## PbCdOS in P6₃mc
HSE06 results
calculated E_gap: 2.73 eV

## SrAg₆O₄ in Pnna
r2SCAN results
electron effective mass: 1.10 m0

## LaNi₃In₂ in P6̄2m
r2SCAN results
E_form: -0.34 eV atom⁻¹

## Ba₃Sn₂S₇ in P2₁/c
r2SCAN+rVV10 results
cell volume per atom: 28.8 A^3/atom
measured: volume 28.70 Å³/atom (diffraction)

## Ag₄CoF₇ in P1̄
r2SCAN+U results
effective mass of electrons at an angle of 7° to the crystallographic b axis: 21 m0
electron mass in a direction 23° away from the perpendicular to the b–c plane: 31 m0

## LiInTeS in Cc
r2SCAN+rVV10 results
E_form: -0.92 eV atom⁻¹

## CdCoIO₆ in P312
r2SCAN shifted to the HSE06 gap results
direct absorption edge (α = 1 μm⁻¹): 3.98 eV
calculated absorption threshold measured from the band-gap energy: 0.72 eV
direct absorption edge (α = 10 μm⁻¹): 4.29 eV
direct optical absorption coefficient α at λ = 589 nm: 0.00 per μm
theoretical maximum power conversion efficiency of a 0.5 μm thick solar cell from direct absorption: 0.2 %

## La3In3Al in C2/m
r2SCAN results
net magnetic moment μ: 0.18 μ_B/atom

## CsNdNb₂O₇ in Pmc2₁
r2SCAN shifted to the HSE06 gap results
static index of refraction (electronic only): 2.03
ε_∞: 4.11
n at 589 nm: 2.07
double refraction at long wavelengths: 0.058
optical anisotropy Δn (589 nm): 0.055
constringence: 32

## FeNi6Cu in P4/mmm
r2SCAN results
average interband contribution to Im(ε) in the 800–2500 nm range: 40

## TiCu₂Au₂ in C2/m
r2SCAN results
average net Bader charge per Ti atom: 1.52 e
average net Bader charge per Cu atom: 0.00 e
average net Bader charge per Au atom: -0.77 e

## Ti₃CoAl₃Si₂ in P6̄2m
r2SCAN results
absorptive part of the interband relative permittivity at 3 eV: 16
absorptive part of the interband relative permittivity at 5 eV: 12

## Gd₂W₂O₇ in I4₁/a
r2SCAN+U shifted to the HSE06 gap results
refractive index at 589 nm (E ⊥ c): 2.12
refractive index n in the crystallographic c direction at λ = 589 nm: 2.02

## Ag14AuIn in Amm2
r2SCAN results
DOS(E_F): 0.25 per eV per atom

## C₁₀H₁₄Cl₂N₄OZn in P1̄
r2SCAN+rVV10 results
ΔE_hull: 216 meV/atom
cohesive energy per atom: 4.50 eV atom⁻¹
ρ_calc: 1.72 g/cc

## Li₂In₅ in P4/mbm
r2SCAN results
n(In 5s) per atom summed over filled states: 1.2
DOS-weighted average of E − E_F over occupied In 5s states: -5.24 eV
n(In 5p) per atom summed over filled states: 2.1
DOS-weighted average of E − E_F over occupied In 5p states: -2.91 eV